Q: What does r²SCAN+rVV10 give for zirconium tetrafluoride (ZrF4) [Cmme, No. 67]?
A: The volume is 12 Å³/atom.
Measurements on ZrF4 (P42/m) find a volume of 12.04 Å³/atom (293 K, diffraction).

Q: What does r2SCAN meta-GGA give for Cd5Fe8Ga6Mn2S28 [P1, No. 1]?
A: The volume is 22 Å³/atom.

Q: What does r²SCAN+rVV10 give for Bi2Se6Te [P2_1, No. 4]?
A: The volume is 30 Å³/atom.

Task: estimate the r2SCAN meta-GGA result for Al2O5Ta [R-3m, No. 166].
Answer: volume 12 Å³/atom

Task: estimate the r²SCAN+U result for Y2AgNiO5 [P3].
Answer: volume 13 Å³/atom

Task: estimate the r2SCAN meta-GGA result for AsMg2N3 [Cmc2_1, No. 36].
Answer: volume 12 Å³/atom

Q: What does r2SCAN meta-GGA give for zinc titanium nitride (ZnTiN2) [Cm, No. 8]?
A: The volume is 11 Å³/atom.

Q: What does r2SCAN meta-GGA give for RuSc2Zr [Fm-3m, No. 225]?
A: The volume is 19 Å³/atom.

Q: What does r2SCAN meta-GGA give for Nb2O6Ti [P321, No. 150]?
A: The volume is 11 Å³/atom.

Task: estimate the r2SCAN meta-GGA result for GeSiTi [Cmcm, No. 63].
Answer: volume 15 Å³/atom

Q: What does r2SCAN meta-GGA give for Al2Ba2N4Sr [P2_1/c, No. 14]?
A: The volume is 17 Å³/atom.

Q: What does r²SCAN+U+rVV10 give for FeO5PdSb [P-1, No. 2]?
A: The volume is 11 Å³/atom.

Task: estimate the r2SCAN meta-GGA result for Pd3InSi4 [P21/m].
Answer: volume 17 Å³/atom

Q: What does r2SCAN meta-GGA give for Hf2Si4Zn [Cmcm, No. 63]?
A: The volume is 16 Å³/atom.

Task: estimate the r2SCAN meta-GGA result for Al7F17O2 [C2, No. 5].
Answer: volume 10 Å³/atom

Task: estimate the r2SCAN meta-GGA result for Ge2HfN5Y [P-1, No. 2].
Answer: volume 13 Å³/atom